DFT results

[MACE-MPA-0+D3(BJ) (machine-learned potential)] CdHg4S5 (I-4m2): elastic modulus C44 = 22.06 GPa, ν_VRH = 0.393, longitudinal sound speed in the polycrystalline material = 3.248 km/s, transverse sound velocity v_t of the polycrystalline aggregate = 1.362 km/s, Debye temperature Θ_D from the average sound velocity = 154.9 K
[PBEsol] chromium cadmium germanide (Cr6CdGe) (Pm-3), +1.6% biaxial strain in the (001) plane: density of states within about 0.2 eV of the Fermi energy = 0.705 states/eV per atom, strain energy = 7.533 meV per atom, average in-plane stress (tensile positive) = 6.122 GPa
[PBEsol] ReO3-type tungsten trioxide: lattice parameter a = 3.794 Å, calculated density = 7.049 g/cm³, ⟨d_NN⟩ = 1.897 Å [experimental value: a = 3.772 Å (powder); WO3 (P21/c): density 7.16 g/cm³ (specific gravity)]
[rev-vdW-DF2] CrSbCl (P3m1) (remark: not the ground state): enthalpy of formation = -0.29 eV per atom
[PBEsol] ordered NaBr0.75Cl0.25 (Pm-3m): conduction-band effective mass = 0.33 m_0
[PBEsol] InBP2 (R3m), -1.2% biaxial strain in the (0001) plane: out-of-plane strain normal to (0001) = 0.667 %
[LDA] alpha-zirconium: density of states within about 0.2 eV of the Fermi energy = 1.066 states/eV per atom, average Fermi velocity = 3.204 10⁵ m/s
[LDA] Zr-Ta-Fe compound ZrTa2Fe (P4/mmm): magnetic moment per atom = 0.11 μ_B/atom
[r2SCAN] yttrium aluminum nitride (YAl4N5) (I4/mmm): mean atomic volume = 9.9 A^3/atom
[PET-OMAD-S (machine-learned potential)] titanium tungsten vanadium silicide (Ti2WVSi4) (Pmmm): lowest zone-center optical phonon frequency (negative if imaginary) = -98.19 1/cm
[PBE] Sn3N4 (P31c): calculated density = 5.615 g/cm³, ⟨d_NN⟩ = 2.051 Å, lattice parameter a = 9.199 Å, c = 6.653 Å, mean distance between the tin site and the 4 closest atoms = 2.060 Å [experimental value: Sn3N4 (γ, spinel, Fd-3m): density 7.42 g/cm³]
[PBE] TaCSi (Fdd2), at 1.5 GPa: calculated energy gap = 0.00 eV
[PBEsol] rock-salt SnSe (Fm-3m): mean atomic volume = 26.3 A^3/atom [experimental value: volume 27.27 Å³/atom (diffraction)]
[EAM (force field)] hcp iron, +3% uniaxial strain along [11-20], other dimensions held: lowest zone-center optical phonon frequency (negative if imaginary) = 76.32 1/cm
[PET-MAD-S 1.6 (machine-learned potential)] PdAu (R-3m), +2.4% biaxial strain in the (0001) plane: strain energy = 9.500 meV per atom, average in-plane stress (tensile positive) = 3.733 GPa
[r2SCAN] fcc nickel: mean atomic volume = 10.5 A^3/atom [experimental value: volume 10.94 Å³/atom (diffraction)]
[PBE] ZnSiN2 (P3m1), +2% uniaxial strain along [0001], other dimensions held: ⟨d_NN⟩ = 1.803 Å, minimum first-shell coordination distance d_min of Si = 1.672 Å, maximum distance from Si to its first-shell neighbors = 1.672 Å
[r2SCAN] magnesium nickel sulfide (MgNi4S6) (R-3): enthalpy of formation = -0.53 eV per atom
[LAK] sodium hexachlorotitanate (Na2TiCl6) (Fm-3m) (remark: doubtful): conduction-band effective mass = 2.32 m_0
[PET-OMat-S (machine-learned potential)] Cu6SbAsSe8 (Amm2), +0.75% biaxial strain in the (001) plane: mean atomic volume = 22.8 A^3/atom
[BLYP] Tl2BrI (P4/mmm): mean atomic volume = 46.1 A^3/atom
[LDA] SnCdSeTe (P4mm): lowest zone-center optical phonon frequency (negative if imaginary) = 25.43 1/cm
[PBEsol] ordered Mg0.5Cd0.5Te0.25Se0.75 (R3m), on the lattice of Mg2Zn2TeSe3 (remark: without LO-TO splitting): maximum zone-center phonon frequency (no LO-TO splitting) = 363 1/cm
[PBE] tetragonal barium titanate (P4mm): lowest zone-center optical phonon frequency (negative if imaginary) = -130.4 1/cm, direction-averaged optical dielectric constant = 5.808, long-wavelength index of refraction (isotropic average) = 2.410, refractive index difference n_e − n_o = -0.213 [experimental value: electronic permittivity 5.8 (square of refractive index), refractive index 2.4 (average index), size of the birefringence 0.055 (tetragonal, single crystal, 298 K, negative, n_c - n_a = -0.055)]
[r2SCAN] ordered Ge1.5Si1.5N4 (Pm), +1.6% biaxial strain in the (001) plane, other dimensions held: average in-plane stress (tensile positive) = 8.047 GPa
[PBE] scandium gallium aluminum oxide (ScGaAl2O6) (R3), +1.5% biaxial strain in the (0001) plane: strain energy = 5.749 meV per atom, average in-plane stress (tensile positive) = 6.407 GPa
[EAM (force field)] W-Co-Al compound W2CoAl5 (P4/mmm), +0.5% uniaxial strain along [100]: mean atomic volume = 16.1 A^3/atom
[B3LYP] SnSiC2 (P63mc), -1.5% uniaxial strain along [0001]: calculated E_g^dir = 3.674 eV
[SevenNet-0+D3(BJ) (machine-learned potential)] Rb2PbGeO4 (C2): enthalpy of formation = -1.57 eV per atom
[optB88-vdW] ordered Zr0.5Ti0.5O2 (Cmmm), -1.6% biaxial strain in the (100) plane: mean atomic volume = 11.5 A^3/atom
[r2SCAN] Ti2Cl3Br3, sheet: magnetic moment per atom = 0.25 μ_B/atom
[MACE-MPA-0+D3(BJ) (machine-learned potential)] CuAu-ordered Ga0.5Al0.5N, -1% biaxial strain in the (001) plane: mean atomic volume = 10.8 A^3/atom